First-principles data

| crystal | symmetry | case | functional | result | measured |
|---|---|---|---|---|---|
| TiSi | Cmmm | +2% biaxial strain in the (100) plane | DFT (PBE) | DOS near E_F (about ±0.2 eV) 0.612 states/eV per atom; mean in-plane stress σ_∥ (positive = tensile) 3.538 GPa | - |
| Fe2SeTe | P-6m2 | uniaxial strain ε = +3% along [1-100] | DFT (PBEsol) | unit cell dimension a 3.957 Å; c-axis lattice parameter 4.912 Å; volumetric mass density 8.105 g cm⁻³; average nearest-neighbor distance ⟨d_NN⟩ 2.453 Å; shortest bond length from Te to its first coordination sphere 2.592 Å; largest Te–ligand distance in the first coordination shell 2.614 Å | - |
| corundum-type Ti2O3 | R-3c | - | DFT (PBEsol) | formation energy from the elements -3.04 eV atom⁻¹ | formation enthalpy = -1520.9 kJ/mol (β, 298 K) |
| AsFeS | P21/c | (100) plane strained biaxially by +2% | DFT (PBEsol) | unit cell dimension a 5.657 Å; lattice parameter b 5.717 Å; c-axis lattice parameter 5.810 Å; volumetric mass density 6.237 g cm⁻³; average nearest-neighbor distance ⟨d_NN⟩ 2.246 Å; shortest bond length from As to its first coordination sphere 2.385 Å | AsFeS (P21/c): a = 5.761, b = 5.684, c = 5.767 Å (single crystal, 298 K, single-crystal X-ray diffraction, on the paper's own axes); unstrained AsFeS (arsenopyrite, P21/c): density = 6.1 g/cm³ (specific gravity) |
| Ni2PdPt | P4mm | keeping the CoPtNi2 lattice | vdW-DF | DOS near E_F (about ±0.2 eV) 1.344 states/eV per atom; Fermi-surface average of v_F 2.763 10⁵ m/s; spin polarization near E_F -49.62 %; maximum spin magnetic moment on a single atom 0.690 μ_B | - |
| CeIn5Rh | P4/mmm | (001) plane strained biaxially by -2.4% | DFT (PBE) | unit cell dimension a 4.599 Å; c-axis lattice parameter 7.721 Å; volumetric mass density 8.306 g cm⁻³; average nearest-neighbor distance ⟨d_NN⟩ 2.898 Å; shortest bond length from In to its first coordination sphere 2.756 Å; largest In–ligand distance in the first coordination shell 3.282 Å | unstrained CeIn5Rh (P4/mmm): a = 4.656, c = 7.542 Å (single crystal, single-crystal diffraction) |
| CuGa2 | P4/mmm | - | PET-OMat-S (machine-learned potential) | formation energy from the elements 0.02 eV atom⁻¹ | - |
| MoSSe | - | 2D sheet | DFT (PBEsol) | calculated band gap E_g 1.69 eV | - |
| O17Rb2V8 | C2/m | - | PBE+U | net magnetization 0.30 Bohr magnetons per atom | - |
| HfN7Nb4Ta2 | Cm | - | PET-MAD-S 1.6 (machine-learned potential) | cell volume per atom 11.0 Å^3/atom | - |
| Al2GaIn4P7 | R3m | uniaxial strain ε = -3% along [0001] | GFN1-xTB (tight binding) | cell volume per atom 23.9 Å^3/atom | - |
| Co2GeSi | Pmma | - | DFT (PBE) | calculated band gap E_g 0.00 eV | - |
| Bi5SbSeTe8 | - | 2D sheet, ε_biax = -1% in plane | DFT (PBEsol) | directionally averaged hole effective mass (harmonic mean) 0.596 m_e; E_strain 1.544 meV atom⁻¹; average in-plane stress (tensile positive) -0.768 N/m | - |
| Au2BiGaO4 | P-3m1 | - | HSE06@PBE | calculated minimum direct band gap 1.776 eV | - |
| Ge2SeTe | - | 2D sheet, uniaxial strain of +1% in the sheet plane, transverse to the shortest primitive vector | PBE0@PBE | VBM depth below vacuum 4.71 eV | - |
| ScInSiGeO7 | P1 | - | r2SCANh | calculated minimum direct band gap 4.933 eV | - |